{"formula": "AgNbO3", "sg": "R3", "case": "no spin", "xc": "DFT-r2SCAN", "calculated least direct gap [eV]": 2.11, "experimental value": "AgNbO3 (Pbcm): band gap 2.8 eV (polycrystal, UV-vis absorption)"}
{"formula": "hexagonal Li3Ca3AsP2", "sg": "P-62m", "xc": "DFT-HSE06", "calculated least direct gap [eV]": 2.03}
{"formula": "Lu2TeO6", "sg": "Aea2", "xc": "DFT-HSE06", "calculated least direct gap [eV]": 2.69, "density [g/cm³]": 8.37, "energy above competing phases [meV/atom]": 115}
{"formula": "orthorhombic K2NiTe2", "sg": "Immm", "xc": "DFT-HSE06", "calculated least direct gap [eV]": 2.24}
{"formula": "B2O3", "sg": "Fdd2", "xc": "DFT-r2SCAN", "calculated least direct gap [eV]": 6.54}
{"formula": "monoclinic YCuTeS", "sg": "P2_1/c", "xc": "DFT-HSE06", "calculated least direct gap [eV]": 1.14}
{"formula": "orthorhombic V2O3F", "sg": "Imma", "xc": "HSE06+D3", "calculated least direct gap [eV]": 2.19, "density [g/cm³]": 4.51, "experimental value": "V2O3F (rutile, P42/mnm): density 4.57 g/cm³ (X-ray density, X-ray cell)"}
{"formula": "tetragonal TlCuO", "sg": "I4/mmm", "xc": "DFT-r2SCAN", "calculated least direct gap [eV]": 0.45}
{"formula": "Cs3LaV2O8", "sg": "P-3m1", "xc": "DFT-HSE06", "calculated least direct gap [eV]": 5.08}
{"formula": "rhombohedral In(OH)3 (indium(III) hydroxide)", "sg": "R3c", "xc": "DFT-HSE06", "calculated least direct gap [eV]": 4.70, "experimental value": "In(OH)3 (cubic, Im-3): band gap 4.99 eV (powder, UV-vis diffuse reflectance)"}
{"formula": "cubic Na2RuO4", "sg": "Fd-3m", "xc": "DFT-r2SCAN", "calculated least direct gap [eV]": 1.18}
{"formula": "orthorhombic LiAgO2", "sg": "Pmna", "xc": "DFT-HSE06", "calculated least direct gap [eV]": 2.61, "density [g/cm³]": 5.28, "energy above competing phases [meV/atom]": 119}
{"formula": "TlHgBr3", "sg": "Pnma", "xc": "DFT-HSE06", "calculated least direct gap [eV]": 2.02}
{"formula": "orthorhombic BaY2MgO5", "sg": "Immm", "xc": "DFT-HSE06", "calculated least direct gap [eV]": 4.48}
{"formula": "BaCuTiS3", "sg": "Cmcm", "xc": "DFT-r2SCAN", "calculated least direct gap [eV]": 0.42}
{"formula": "orthorhombic K2B12H12 (potassium closo-dodecaborate)", "sg": "Ama2", "case": "no spin", "xc": "DFT-r2SCAN", "calculated least direct gap [eV]": 5.43}
{"formula": "monoclinic BaCo2ThO6", "sg": "P2_1/m", "xc": "r²SCAN+U", "calculated least direct gap [eV]": 1.48}
{"formula": "orthorhombic Li2ZnGeO4 (lithium zinc germanate)", "sg": "Pmn2_1", "xc": "DFT-HSE06", "calculated least direct gap [eV]": 5.04}
{"formula": "cubic Mg3BeS4", "sg": "P-43m", "xc": "DFT-HSE06", "calculated least direct gap [eV]": 4.63, "density [g/cm³]": 2.14, "energy above competing phases [meV/atom]": 72}
{"formula": "monoclinic N2S3O5", "sg": "Cm", "xc": "DFT-HSE06", "calculated least direct gap [eV]": 3.89}
{"formula": "monoclinic Cs2Cr2Cl3F3", "sg": "Cc", "xc": "r²SCAN+U+rVV10", "calculated least direct gap [eV]": 1.46}
{"formula": "monoclinic Cu2SnBr6", "sg": "C2/m", "xc": "DFT-HSE06", "calculated least direct gap [eV]": 1.22}
{"formula": "orthorhombic CsKCuSb", "sg": "Cmcm", "xc": "DFT-HSE06", "calculated least direct gap [eV]": 1.33}
{"formula": "KNb3O8", "sg": "Cmcm", "xc": "r²SCAN+rVV10", "calculated least direct gap [eV]": 3.22}